Simulation summary

| compound | symmetry | system | functional | result | experimental value |
|---|---|---|---|---|---|
| Pb2Ag5O6 | P-31m | -1.5% equibiaxial strain in (11-20) | DFT (PBE) | V/N 15.7 Å^3/atom | unstrained Pb2Ag5O6 (P-31m): volume = 15.03 Å³/atom (diffraction) |
| Lu2Ge2O5 | P-3m1 | under an applied pressure of 8 GPa | DFT (PBE) | V/N 13.2 Å^3/atom | - |
| thortveitite-type V2Mn2O7 | - | ε_[010] = +2.4%, uniaxial | DFT (PBE) | largest local spin magnetic moment μ_spin 4.136 μB; ΔE vs. the undeformed cell 1.754 meV/atom; uniaxial stress (tension positive) 1.947 GPa | unstrained V2Mn2O7 (alpha, triclinic, P-1): ordered moment = 5.19 μB (single crystal, for Mn, 4 K, single-crystal neutron diffraction refinement) |
| CuAuTi2Si4 | P-4m2 | under an applied pressure of 10 GPa | DFT (PBEsol) | cell parameter a 3.559 Å; unit cell dimension c 8.425 Å; crystallographic density D_x 7.292 g/cm^3; mean NN distance 2.531 Å; minimum first-shell distance around Cu 2.516 Å; maximum distance from Cu to its first-shell neighbors 2.519 Å | - |
| cubic HfO2 | - | - | DFT (PBE) | ΔE relative to P21/c 90.42 meV/atom | - |
| NbHfSr2O6 | P4/mmm | - | DFT (PBE) | density of states N(E) averaged over approximately E_F ± 0.2 eV 0.250 states/eV per atom | - |
| CdI2-type MgBr2 | P-3m1 | +1% equibiaxial strain in (0001) | PBE+D3(BJ) | ε_⊥ (normal to the (0001) plane) -0.580 % | - |
| NiZrP | P-62m | - | SevenNet-l3i5 (machine-learned potential) | incompressibility 176 GPa | - |